{"compound": "Ti₂BeSi₂", "space_group": "Immm, No. 71", "method": "DFT-PBE", "density [g/cm³]": 3.91, "energy above competing phases [meV/atom]": 18, "cohesive energy [eV/atom]": 5.30, "states at Fermi level [per eV per atom]": 0.31}
{"compound": "CsAgCl₂", "space_group": "I4̄m2, No. 119", "method": "DFT (r2SCAN)", "volume [Å³ per atom]": 31, "measured": "CsAgCl2 (Cmcm): volume = 29.84 Å³/atom (diffraction)"}
{"compound": "chalcopyrite AgInS2", "space_group": "I-42d", "method": "hybrid DFT (HSE06)", "theoretical band gap [eV]": 1.5, "measured": "band gap = 1.87 eV (300 K)"}
{"compound": "Li₇CuO₅(O₂)₃", "space_group": "Cm, No. 8", "method": "DFT-PBE", "volume [Å³ per atom]": 9}
{"compound": "CsLaCdTe₃", "space_group": "Cmcm, No. 63", "method": "DFT (r2SCAN)", "mean electron mass [electron masses]": 0.55}
{"compound": "Fr2GeH6", "space_group": "Fm-3m", "system": "gap: HSE06, wavelength: 589, thickness: 500", "method": "r2SCAN with independent particles and HSE06's gap, at long wavelengths", "long-wave refractive index by independent particles": 1.83, "long-wave birefringence by independent particles": 0.000}
{"compound": "LiSc(CO3)2", "space_group": "R-3", "method": "hybrid DFT (HSE06)", "volume [Å³ per atom]": 10}
{"compound": "CaZnSi", "space_group": "P63/mmc", "method": "DFT-PBE", "energy of formation [eV per atom]": -0.5}
{"compound": "NaFe₂VN₄", "space_group": "Pmn2₁, No. 31", "method": "DFT (r2SCAN)", "energy of formation [eV per atom]": -0.5}
{"compound": "RbRu2GeAs", "space_group": "I4mm", "method": "DFT (r2SCAN)", "volume [Å³ per atom]": 23}
{"compound": "SrCaLu₂O₅", "space_group": "Cmcm, No. 63", "method": "DFT (r2SCAN)", "net moment [μB per atom]": 0.0}
{"compound": "LiNiAl₂", "space_group": "Cmcm, No. 63", "method": "DFT (r2SCAN)", "volume [Å³ per atom]": 15}
{"compound": "Fe₂Al₃S₇", "space_group": "P1, No. 1", "method": "r2SCAN+rVV10", "density [g/cm³]": 2.77, "energy above competing phases [meV/atom]": 54, "cohesive energy [eV/atom]": 4.49}
{"compound": "Pt₂CuZn", "space_group": "I4/mmm, No. 139", "method": "r2SCAN+rVV10", "energy of formation [eV per atom]": -0.4}
{"compound": "Be3P2", "space_group": "P-4m2", "method": "AFQMC on cohesion (against r2SCAN+rVV10)", "correction by AFQMC to the cohesive energy [eV per atom]": -0.21}
{"compound": "vacancy-ordered double perovskite Rb2SnBr6", "space_group": "Fm-3m", "method": "vdW-DF-cx", "density [g/cm³]": 4.23, "energy above competing phases [meV/atom]": -86}
{"compound": "CsCoO2", "space_group": "Pna21", "method": "r2SCAN+U", "energy of formation [eV per atom]": -1.4}
{"compound": "LaPdIn₄", "space_group": "Cmcm, No. 63", "method": "DFT (r2SCAN)", "volume [Å³ per atom]": 24}
{"compound": "La₂CuFeO₆", "space_group": "P2₁/c, No. 14", "method": "DFT (r2SCAN)", "volume [Å³ per atom]": 12}
{"compound": "UZrPN₂", "space_group": "P3m1, No. 156", "method": "DFT (r2SCAN)", "density [g/cm³]": 8.33, "energy above competing phases [meV/atom]": 13, "cohesive energy [eV/atom]": 6.42, "states at Fermi level [per eV per atom]": 0.18}
{"compound": "Na₄PdSe₃", "space_group": "Immm, No. 71", "method": "hybrid DFT (HSE06)", "theoretical band gap [eV]": 0.4}
{"compound": "YNiPtSnSi", "space_group": "P4/nmm, No. 129", "method": "DFT (r2SCAN)", "net moment [μB per atom]": 0.0}
{"compound": "Tl₆ThI₁₀", "space_group": "P1̄, No. 2", "method": "r2SCAN+rVV10", "density [g/cm³]": 6.38, "cohesive energy [eV/atom]": 2.96}
{"compound": "Cs2HgTe2", "space_group": "Pbam", "method": "DFT-PBE", "theoretical band gap [eV]": 1.7}
{"compound": "rock-salt MnO", "method": "PBE+U", "net moment [μB per atom]": 0.0}
{"compound": "BeCr2O4", "space_group": "Fd-3m", "method": "r2SCAN+U", "energy of formation [eV per atom]": -2.5}
{"compound": "MnCo3", "space_group": "Pm-3m", "method": "DFT (r2SCAN)", "volume [Å³ per atom]": 12}
{"compound": "KI₃", "space_group": "I4̄m2, No. 119", "method": "DFT-PBE", "volume [Å³ per atom]": 57}
{"compound": "ReTeS", "space_group": "F4̄3m, No. 216", "method": "r2SCAN+rVV10", "volume [Å³ per atom]": 21, "measured": "volume = 21.11 Å³/atom (296 K, diffraction)"}
{"compound": "Cs2NiI4", "space_group": "I4/mmm", "method": "r2SCAN+U", "energy of formation [eV per atom]": -1.1}
{"compound": "Ti₂SiO₆", "space_group": "P4₂/mnm, No. 136", "method": "DFT-PBE", "net moment [μB per atom]": 0.0}
{"compound": "BaCl2", "space_group": "P-62m", "method": "DFT (r2SCAN)", "density [g/cm³]": 3.92, "energy above competing phases [meV/atom]": 7, "cohesive energy [eV/atom]": 4.49, "measured": "BaCl2 (Pnma): cohesive energy = 4.42 eV per atom (heats of formation); BaCl2 (orthorhombic, Pnma): density = 3.86 g/cm³ (298 K)"}